Simulation summary

DFT (r2SCAN) run on K3NaCrCl6 (R-3m) finished: volume per atom = 28.8 Å3/atom
DFT-PBEsol run on eta-Sn4Au (Ccce, no. 68) finished: volume per atom = 24.9 Å3/atom [lab value: Sn4Au (Aea2): volume = 24.84 Å³/atom (diffraction)]
PET-OMAD-S (machine-learned potential) run on ZrHfSi4 (Pmma, no. 51), (010) in-plane biaxial strain of +1% finished: volume per atom = 16.3 Å3/atom
DFT (r2SCAN) run on Al2GaAsSb2 (Imm2, no. 44), pressurized to 3 GPa finished: volume per atom = 25.9 Å3/atom
WC run on SrTe2 (I4/mcm, no. 140) finished: volume per atom = 33.8 Å3/atom
SevenNet-0 (machine-learned potential) run on AlGa2PAs2 (Pm, no. 6), (001) in-plane biaxial strain of +2% finished: volume per atom = 23.2 Å3/atom
DFT (LDA) run on SnPtCdLi (F-43m, no. 216) finished: lowest zone-centre optic mode frequency (negative when imaginary) = 120.2 cm-1
DFT (LDA) run on WNa2O4 (Fd-3m, no. 227), -4.5% strain applied along the [111] axis finished: hole eff. mass (directional harmonic avg.) = 3.863 m₀
DFT-PBE run on antifluorite K2O finished: electron band mass = 0.39 m₀
rev-vdW-DF2 run on MoSnSe4 (P-6m2, no. 187), constrained to the SnMoS4 lattice finished: ⟨dNN⟩ = 2.611 Å, Se-site bond length averaged over the 3 nearest neighbours = 2.611 Å
DFT-PBEsol run on Co2Ru2TiTa (Imm2, no. 44) finished: volume per atom = 13.5 Å3/atom
DFT-PBE run on Hf3Ni2Si3 (Cmcm), +3.6% biaxial strain in the (100) plane finished: density of states within about 0.4 eV of the Fermi energy = 0.499 states/eV per atom
DFT-PBEsol run on Bi4Nb3Ta (C2, no. 5) finished: ρ = 11.99 g cm⁻³, ⟨dNN⟩ = 2.853 Å, length of lattice vector a = 5.393 Å, b-axis lattice constant = 12.34 Å, lattice parameter c = 5.393 Å, conventional-cell β = 90.23 °
optB88-vdW run on Zn5MgO6 (P31m, no. 157), (0001) in-plane biaxial strain of -0.75% finished: hole eff. mass (directional harmonic avg.) = 0.576 m₀
DFT-PBE run on CuZnAlP2 (Pmmm) finished: ρ = 3.982 g cm⁻³, ⟨dNN⟩ = 2.449 Å, length of lattice vector a = 3.562 Å, b-axis lattice constant = 3.807 Å, lattice parameter c = 6.700 Å, P-site bond length averaged over the 6 nearest neighbours = 2.468 Å
DFT-PBEsol run on cubic SnBaO3, (110) in-plane biaxial strain of -2.4% finished: volume per atom = 13.7 Å3/atom [lab value: unstrained SnBaO3 (Pm-3m): volume = 13.87 Å³/atom (diffraction)]